First-principles data

hexagonal VAs [P6_3/mmc, #194] was studied in SevenNet-0 (machine-learned potential), where its volume equals 15.4 Å³/atom. Within PBEsol, AlB2-type YB2 is found to have a lattice constant a of 3.273 Å, a lattice constant c of 3.823 Å, a density of 5.174 g/cm³, a mean distance to the nearest neighbour of 2.156 Å and a mean distance from Y to its 12 nearest neighbours of 2.688 Å. As measured, it has a = 3.3 Å (AlB2 type) and a density of 5.05 g/cm³ (AlB2 type, calculated from lattice parameters). Within PET-OMAD-S (machine-learned potential), AlB2-type NbB2 [P6/mmm, #191] (8 GPa) is found to have an elastic constant C44 of 243.1 GPa, a Poisson's ratio (Hill average) of 0.183, a longitudinal speed of sound in a polycrystal of 8.679 km/s, a transverse speed of sound in a polycrystal of 5.407 km/s and an elastic Debye temperature of 858.3 K. In experiments on NbB2 (P6/mmm) at ambient pressure, the Debye temperature is 720 K (300 K). hcp Hf (sheared by +4.5% between the [1-100] and [11-20] axes) was studied in r2SCAN (remark: without LO-TO splitting), where its top optical phonon equals 92 cm-1. cubic K3P [Fm-3m, #225] was studied in r2SCAN, where its mean electron mass equals 0.20 m_e. Within PBEsol, L10 NiCu (remark: without LO-TO splitting) is found to have a top optical phonon of 291 cm-1. Within PBE, C15 HfW2 [Fd-3m] (-0.5% uniaxial strain along [111]) is found to have a calculated band gap of 0.00 eV. Within r2SCAN, trigonal AlB2N2P [P3m1, #156] (ε_biax = -3% in the (0001) plane) is found to have a calculated band gap of 0.00 eV. cubic ordered Ta0.75Nb0.25 [Fm-3m, #225] was studied in LAK, where its calculated band gap equals 0.00 eV. Within HSE06, ScAlN2 [P3m1] (-4.5% biaxial strain in the (0001) plane) is found to have a calculated smallest direct gap of 4.149 eV. Within revPBE+D3(BJ), B1 MgS is found to have a volume of 16.7 Å³/atom. Experiment gives MgS (Fm-3m) a volume of 17.61 Å³/atom (diffraction). cubic TiNiGe [F-43m, #216] (lattice parameters set to TiNiSn values) was studied in PBEsol, where its net moment equals 0.00 μB/atom.